LAK gives Sr3AsClBr2 (P4/mmm, tetragonal) (+1% biaxial strain in the (001) plane, other dimensions held) an average electron effective mass of 0.43 mₑ.
AM05 gives CoRb2F6 (Fm-3m, cubic) (-2.4% uniaxial strain along [001]) a near-Fermi-level density of states (DOS, window half-width ≈ 0.2 eV) of 0.899 states/eV per atom, a spin polarisation of the electronic states near the Fermi level of -100 % and a highest spin moment of any atom of 0.818 μB.
DFT-PBEsol gives BiNaBaTe3 (P2_1/m, monoclinic) (remark: doubtful: the gap is so narrow that the bands may be inverted) an average electron effective mass of 0.16 mₑ.
DFT (LDA) predicts that BiCdAsO5 (P-1, triclinic) (remark: doubtful) has a harmonic mean of the directional hole effective masses of 2.352 mₑ.
BEEF-vdW gives Co3LaPu4 (I4/mcm, tetragonal) (remark: doubtful) a volume of 22.2 Å3/atom.
In experiments on unstrained Li6UO6 (R-3m), the volume is 11.35 Å³/atom (diffraction). DFT-r2SCAN predicts that Li6UO6 (hexalithium uranate) (R-3m, rhombohedral) (+1% uniaxial strain along [1-100]) has a volume of 11.5 Å3/atom.
EAM (force field) gives CuAg5Ni4 (P4/mmm, tetragonal) an arithmetic mean of the Voigt and Reuss shear moduli of 36.85 GPa, a VRH Young's modulus of 100.6 GPa, a C11 of 184.9 GPa, a C12 of 78.15 GPa, a C13 of 112.6 GPa and a C33 of 141.6 GPa.
DFT-HSE06 gives PdNiInSb (P4mm) a near-Fermi-level density of states (DOS, window half-width ≈ 0.2 eV) of 0.293 states/eV per atom and a mean magnitude of the group velocity on the Fermi surface of 7.707 10⁵ m/s.
When FeNi3 (Cu3Au type, Pm-3m) is measured, the ordered moment is 2.97 μB (for Fe, ordered, neutron diffraction). DFT-HSE06 predicts that FeNi3 (Pmmn, orthorhombic) has a near-Fermi-level density of states (DOS, window half-width ≈ 0.2 eV) of 0.283 states/eV per atom, a spin polarisation of the electronic states near the Fermi level of -18.62 % and a highest spin moment of any atom of 3.402 μB.
MACE-MPA-0+D3(BJ) (machine-learned potential) gives Kr (krypton) (P6_3/mmc, hexagonal) an arithmetic mean of the Voigt and Reuss shear moduli of 2.06 GPa, a VRH Young's modulus of 5.02 GPa, a ΔE vs. FCC of 1.17 meV per atom and a ν_H of 0.217.
WC gives GaCo5 (Cmmm, orthorhombic) (spins ferromagnetic) a net magnetic moment μ of 1.12 μB/atom.
DFT-PBEsol predicts that IrRu5 (P4/mmm, tetragonal) has a near-Fermi-level density of states (DOS, window half-width ≈ 0.2 eV) of 0.977 states/eV per atom.